monoclinic C5FeO5 (C2/c, monoclinic) was studied in r2SCAN+rVV10, where its mean electron effective mass equals 3.72 m_e.
orthorhombic TlTaF8 (Amm2, orthorhombic) was studied in DFT-PBEsol (remark: doubtful), where its hole mass (harmonic mean over directions) equals 0.930 m_e.
orthorhombic Sr4Co5Pd3Sn2Ge6 (Fmm2, orthorhombic) was studied in DFT-r2SCAN (remark: doubtful), where its net magnetic moment equals 0.35 μB/atom.
Within DFT-PBEsol, half-Heusler hafnium nickel stannide is found to have a density of 10.76 g/cm³, a mean distance to the nearest neighbour of 2.613 Å, a lattice constant a of 6.034 Å and a mean distance from the Hf site to its 4 nearest neighbours of 2.613 Å. When HfNiSn (F-43m) is measured, the density is 10.5 g/cm³ (AgAsMg type, powder, X-ray density) and a = 6.084 Å (diffraction).
Within EAM (force field), monoclinic Pt5Ni7 (Cm, monoclinic) (remark: without LO-TO splitting) is found to have a highest zone-center phonon frequency of 272 cm-1.
Within DFT-PBEsol, monoclinic CuZnF5 (C2/m, monoclinic) is found to have a mean distance from the Zn site to its 6 nearest neighbours of 2.097 Å.
triclinic C16H12N8Se2 (P-1, triclinic) (at 4.5 GPa) was studied in rVV10 (remark: doubtful), where its mean electron effective mass equals 3.16 m_e.
orthorhombic IrCoNi2Al4 (Pmmm, orthorhombic) was studied in PET-OMat-S (machine-learned potential), where its energy relative to the Pmm2 order equals 4.251 meV/atom.
orthorhombic Na2SiS3 (Cmc2_1, orthorhombic) was studied in DD-r2SCANH, where its theoretical band gap equals 5.29 eV.
trigonal RbCrVCl6 (P-31c, trigonal) (+1.5% biaxial strain in the (0001) plane, other dimensions held) was studied in DFT-PBEsol, where its theoretical band gap equals 0.38 eV.
tetragonal Ca3NbAu4 (P4/mmm, tetragonal) was studied in DFT-HSE06, where its density of states within about 0.2 eV of the Fermi level equals 0.664 states/eV per atom, its elastic constant C11 equals 82.45 GPa, its elastic constant C12 equals 65.73 GPa, its elastic constant C13 equals 52.98 GPa, its elastic constant C33 equals 106.5 GPa and its elastic constant C44 equals -3.35 GPa.
monoclinic MnRuBr6 (C2/m, monoclinic) (-0.8% biaxial strain in the (010) plane) was studied in rev-vdW-DF2, where its density of states within about 0.2 eV of the Fermi level equals 0.756 states/eV per atom, its spin polarisation near the Fermi level equals -15.76 %, its largest spin moment on one atom equals 3.863 μB, its energy relative to the unstrained cell equals 0.723 meV/atom and its mean in-plane stress, positive in tension equals -0.520 GPa.
monoclinic CsAgS3 (C2/c, monoclinic) was studied in DFT-HSE06, where its shortest distance from Ag to its first shell of neighbours equals 2.369 Å and its longest distance from Ag to its first shell of neighbours equals 2.369 Å.
trigonal CoAu3Al4 (P-3m1, trigonal) (on the lattice of CoAu3Sn4) was studied in HSE12s+SOC (remark: doubtful: the run may have ended in a false, metastable or unconverged electronic or spin state), where its density of states within about 0.2 eV of the Fermi level equals 0.429 states/eV per atom.
Within DFT-HSE06, tetragonal BaCaTi2O6 (P4/mmm, tetragonal) is found to have a theoretical smallest direct gap of 3.367 eV.
Within DFT-HSE06, monoclinic Ag2HfSe3 (C2/m, monoclinic) (at 3 GPa) is found to have a theoretical smallest direct gap of 1.507 eV.
Within SCAN, YVO4 (I41/amd) (+2% biaxial strain in the (100) plane) is found to have a hole mass (harmonic mean over directions) of 4.293 m_e.
MgRuCuZn (Pmmm) (+1.2% biaxial strain in the (001) plane) was studied in WC, where its density of states within about 0.2 eV of the Fermi level equals 0.447 states/eV per atom, its mean Fermi velocity equals 4.202 10⁵ m/s, its energy relative to the unstrained cell equals 2.913 meV/atom and its mean in-plane stress, positive in tension equals 2.834 GPa.
Within DFT-PBEsol, CoPt3Ti3Al (C222) (on the lattice of CoAg3Ti3Al) is found to have a theoretical band gap of 0.00 eV.
Within HSE06+D3, rhombohedral Te2Se (R3m, rhombohedral) (-1.2% biaxial strain in the (0001) plane) is found to have a theoretical smallest direct gap of 1.164 eV.
Within DFT-r2SCAN, trigonal TlSnSbBr6 (P312, trigonal) (-3.6% biaxial strain in the (0001) plane) is found to have a theoretical smallest direct gap of 2.154 eV.
Within MACE-MPA-0 (machine-learned potential), tetragonal Mg2NaAlTe4 (I-42m, tetragonal) is found to have a formation energy of -0.79 eV/atom.
rhombohedral BaLiZnAl (R3m, rhombohedral) was studied in DFT-PBEsol, where its formation energy equals -0.19 eV/atom.
IrRuNi4Al6 (I4mm) was studied in PET-OMat-S (machine-learned potential), where its formation energy equals -0.71 eV/atom.
orthorhombic GeSi7C2 (Imm2, orthorhombic) (at 3 GPa) was studied in DFT-PBEsol, where its theoretical band gap equals 0.00 eV.
Within DFT-r2SCAN, monoclinic HfGeN2O (Cc, monoclinic) (-1.5% biaxial strain in the (001) plane, other dimensions held) is found to have a hole mass (harmonic mean over directions) of 2.684 m_e, an energy relative to the unstrained cell of 5.337 meV/atom and a mean in-plane stress, positive in tension of -2.942 GPa.
tetragonal cadmium silicon diphosphide (I-42d, tetragonal) (+0.75% biaxial strain in the (001) plane) was studied in DFT-PBEsol, where its mean electron effective mass equals 0.34 m_e.
Within HSE06+BSE, tetragonal AgSbF4 (P4/mmm, tetragonal) is found to have a median energy of the optical transitions of 6.762 eV.
Within r2SCAN+SOC, tetragonal Au4Ge (P4/nbm, tetragonal) is found to have a volume of 18.5 Å³/atom.
Within HSE12s, trigonal InGa4AlN6 (P3, trigonal) (-1.5% uniaxial strain along [0001]) is found to have a theoretical smallest direct gap of 3.235 eV and a median energy of the optical transitions of 9.209 eV.
rhombohedral tantalum(IV) selenide (R-3m, rhombohedral) (-1.6% biaxial strain in the (0001) plane) was studied in DFT (LDA), where its density of states within about 0.2 eV of the Fermi level equals 0.530 states/eV per atom and its mean Fermi velocity equals 5.141 10⁵ m/s.
Ni2InSn3 (P-4m2) was studied in DFT-PBEsol, where its density of states within about 0.4 eV of the Fermi level equals 0.360 states/eV per atom and its energy relative to the Pn-3m order equals 1.309 meV/atom.